First-principles data

| formula | symmetry | case | experiment | functional | remark | result |
|---|---|---|---|---|---|---|
| ordered Zn<sub>8</sub>GaSe<sub>1.5</sub>S<sub>3</sub>Te<sub>4.5</sub> | Cm | dopants on mutually distant sites | - | AM05 | doubtful: it includes the strain energy of another functional's geometry | interaction energy of the pair (negative for attraction) -0.526 eV |
| GaAl<sub>2</sub>BAs<sub>4</sub> | Cm | neutral V<sub>Al</sub> defect (site 2 of 2), periodic cell with 32 atoms | - | GGA-PBEsol | - | theoretical gap between filled and empty levels 0.000 eV |
| CrF2 | P21/c | - | ordered moment 3.96 μB (distorted rutile, for Cr) | GGA-PBEsol | - | largest spin moment on one atom 3.027 μB |
| Ta2PdS6 | C2/m | - | a = 11.787, b = 3.272, c = 9.971 Å (diffraction, on the paper's own axes) | PBE+D3(BJ) | - | lattice constant a 11.59 Å; lattice constant b 3.245 Å; lattice constant c 9.840 Å; density 6.532 g/cm³; mean distance to the nearest neighbour 2.400 Å; β of the conventional cell 114.8 ° |
| C | Fd-3m | - | shear modulus 535 GPa (diamond, Voigt-Reuss-Hill average), Young's modulus 1000 GPa (diamond, 298 K), C11 1079 GPa (diamond, single crystal, 298 K), C12 125 GPa (diamond, single crystal, 298 K, adiabatic), C44 550 GPa (diamond), Poisson's ratio 0.07 (diamond, CVD) | AM05 | - | shear modulus (Hill average) 530.0 GPa; Young's modulus (Hill average) 1144 GPa; elastic constant C11 1072 GPa; elastic constant C12 142.3 GPa; elastic constant C44 578.5 GPa; Poisson's ratio (Hill average) 0.079 |
| ordered Ge<sub>0.4</sub>Si<sub>0.6</sub> | Imm2 | Ga<sub>Ge</sub> defect (site 2 of 4), sublattice concentration 1/12 | - | r2SCAN meta-GGA | - | lattice constant a 3.884 Å; lattice constant b 3.914 Å; lattice constant c 27.75 Å; mean distance from the doped site to its 4 nearest neighbours 2.409 Å; change in volume per atom 0.085 % |
| TiMo | Cmmm | (100) surface, 11.1 Å film | - | DFT-LDA | - | surface energy 3.03 J/m2 |
| boron subarsenide (B<sub>6</sub>As) | - | - | - | PET-OMat-S+D3(BJ) (machine-learned potential) | - | volume 9.1 Å³/atom |
| PtPdSi2 | Pmn21 | Ni substituting for Pd, 1 in 8 | - | GGA-PBE | - | lattice constant a 3.542 Å; lattice constant b 5.623 Å; lattice constant c 6.048 Å; mean distance from the doped site to its 10 nearest neighbours 2.623 Å; change in volume per atom -1.069 % |
| LuScAl<sub>2</sub>O<sub>6</sub> | P-3m1 | - | - | MACE-MPA-0 (machine-learned potential) | - | volume 11.0 Å³/atom |
| TaNb<sub>2</sub>WO<sub>8</sub>(010) | Cmm2 | t<sub>film</sub> = 3.5 Å | - | GGA-PBE | - | work function 4.90 eV |
| ScInAl<sub>2</sub>O<sub>6</sub> | R3 | neutral Al<sub>Sc</sub> defect, periodic cell with 40 atoms | - | GGA-PBE | - | mean outward shift of the defect site's first shell of neighbours -0.119 Å; largest shift of a host atom 0.179 Å |